Simulation summary

Calculations on Sc₃Al₂N₅ [I4/mmm] with PBEsol yield a theoretical VBM–CBM gap of 0.20 eV.
With PBEsol, we obtain for a (010)-oriented In₃PSb₂ surface [Imm2] (d_slab = 6.7 Å) a theoretical VBM–CBM gap of 0.26 eV.
With PBE, we obtain for a (110)-oriented TaNbWC₃ surface [I4mm] (d_slab = 4.4 Å) a theoretical VBM–CBM gap of 0.00 eV.
Calculations on SrFe2As2 [I4/mmm] with PW91 yield a theoretical VBM–CBM gap of 0.00 eV.
Calculations on YSi2TaO8 [I-4m2] with HSE06@PBE yield a theoretical VBM–CBM gap of 5.32 eV.
Calculations on ReFe₃ [P6₃/mmc] with r2SCAN yield a theoretical VBM–CBM gap of 0.00 eV.
With LDA, we obtain for BaZrTe₆ [Amm2] a theoretical VBM–CBM gap of 0.00 eV.
With HSE06@PBE, we obtain for an ultrathin sheet of ε-InSe [P-6m2] (layer number N = 1) a theoretical VBM–CBM gap of 2.32 eV. In the lab, InSe (P-6m2) shows an optical gap of 1.9 eV (film, 2 layers, 300 K, photoluminescence).
With HSE06@PBE, we obtain for the (11-20) surface of BAlNP [R3m] (7.9 Å film) a theoretical VBM–CBM gap of 1.76 eV.
With PBE, we obtain for the (11-20) surface of R8 Ge [R-3] (7.4 Å film, hydrogen-capped) a theoretical VBM–CBM gap of 1.05 eV.
With BLYP, we obtain for a (001) film of TiGeSi (about 9 Å thick (on the ordered crystal's own axes), with Pd for the outermost Ge) a theoretical VBM–CBM gap of 0.00 eV.
Calculations on Li₄Ta₃NbO₁₂ [R3] with optB88-vdW yield a theoretical VBM–CBM gap of 3.57 eV. When LiNb0.25Ta0.75O3 (alloy, R3c) is measured, the band gap is 4.18 eV (diffuse reflectance).